First-principles data

compound  symmetry  case  functional  remark  calculated electronic band gap [eV]  experiment
H  I4/mmm, No. 139  -  DFT-LDA  -  8.2  H2 (solid, P63/mmc): band gap = 15.0 eV (solid molecular hydrogen)
zincite (ZnO)  -  -  GW (G0W0@PBE)  -  2.0  band gap = 3.44 eV
delafossite CuRhO2  R-3m  +3% biaxial strain in the (0001) plane  GLLB-SC  -  1.7  unstrained CuRhO2 (3-layer polytype, R-3m): band gap = 1.9 eV (powder, absorption edge in diffuse reflectance)
ordered W0.5Mo0.5STe  P3m1, No. 156  -  HSE06@PBE  -  0.7  -
Ag2Mg  Fd-3m, No. 227  on the lattice of MgCu2  DFT (PBE)  -  0.0  -
GaS  -  free-standing 2D crystal  PBE+D3(BJ)  -  2.6  -
AlZnScO4  R3m, No. 160  -  mBJ  -  3.8  -
hcp Mg  P63/mmc  at 3 GPa  revTPSS  -  0.0  Mg (P63/mmc) at ambient pressure: band gap = 0 eV (a metal, no gap)
4H-ZnS  P63mc, No. 186  -  DFT-LDA  -  2.5  band gap = 3.85 eV (4H)
WTiN  Cm, No. 8  -2.25% biaxial strain in the (001) plane  rev-vdW-DF2  -  0.0  -
MnSi  P213, No. 198  on the lattice of MnGe  DFT (PBE)  -  0.0  unstrained MnSi (P213): band gap = 0 eV (a metal, no gap)
Sc3In2Al3N8  Cm  +1.5% biaxial strain in the (010) plane  SCAN  -  2.3  -
PbSrAsI  Pmm2, No. 25  at 0.5 GPa  DFT (r2SCAN)  -  0.3  -
CaF2-type CoSi2  -  -0.75% biaxial strain in the (110) plane  DFT (PBEsol)  -  0.0  -
argutite (GeO2)  -  +0.75% uniaxial strain along [001]  HSE06@PBE  -  3.3  unstrained GeO2 (rutile, P42/mnm): band gap = 4.6 eV (single crystal, spectroscopic ellipsometry)
Ca3NAs  Pm-3m, No. 221  -  DFT (PBE)  -  0.7  -
TaAgCs2S4  Fddd, No. 70  +1% uniaxial strain along [001]  DFT (PBE)  -  2.6  -
Ga4NAs3  Cmmm, No. 65  at 12 GPa  revTPSS  -  0.0  -
PbSnS2  Imma, No. 74  -  HSEsol  doubtful: the step to a band edge, which was taken from another method's bands, may not hold here  0.0  PbSnS2 (Pnma): optical gap = 1.05 eV
TiPbCO  P3m1, No. 156  -  optB88-vdW  -  0.0  -
MoSSe  P-6m2, No. 187  -  PBE+D3(BJ)  -  0.2  MoSSe (Janus 1H monolayer, P3m1): optical gap = 1.75 eV (monolayer, 77 K, photoluminescence)
InCaNH2  P-6m2, No. 187  at 3 GPa  PBE0  -  2.3  -
WTi3C4  Pm-3m, No. 221  on the lattice of V3WC4  DFT (PBE)  -  0.0  -
ordered AlAs0.5Sb0.5  R3m, No. 160  +1% uniaxial strain along [11-20]  PBE0  -  1.7  -